La6Al2O (Fm-3m), uniaxial [110] strain of +1.5%, laterally clamped by HISS -> density of states within about 0.2 eV of the Fermi energy 0.711 states/eV per atom, E_strain 1.695 meV per atom, longitudinal stress in uniaxial tension (+) or compression (−) 1.213 GPa
ordered Ba0.5Ca0.5CdAg (P-3m1) by mBEEF -> average volume per atom 29 Å³ per atom
Ti6AgSn (P-6m2) by PET-OMat-S (machine-learned potential) (remark: without LO-TO splitting) -> highest optical phonon frequency at Γ 258 cm-1
ScSeCl (Pmmn) by rVV10 -> computed electronic band gap 1.3 eV
Na2YBiO4 (P2/m), pressurized to 7.5 GPa by HSE06 -> computed lowest direct bandgap 3.525 eV
ordered Ti0.75Hf0.25 (P6_3/mmc) by optB88-vdW -> computed electronic band gap 0.0 eV
γ-molybdenum monocarbide (P-6m2) by LDA (remark: without LO-TO splitting) -> highest optical phonon frequency at Γ 626 cm-1
Na3AuTe2 (R-3c) by HSE06 -> computed electronic band gap 2.7 eV
GaTe (Fmm2), on the lattice of AlTe by HSE12 -> computed lowest direct bandgap 1.903 eV [observed: GaTe (P63/mmc): smallest direct gap 1.45 eV (film, optical transmission)]
AlN (P42/mnm) by SCAN -> average volume per atom 11 Å³ per atom [observed: AlN (P63mc): volume 10.43 Å³/atom (diffraction)]
CdMg4S4Se (I-4m2) by MS2 -> electron effective mass m* 0.27 m_e
VNi2 (Cmcm) by HSE06 (remark: doubtful) -> enthalpy of formation -0.2 eV per atom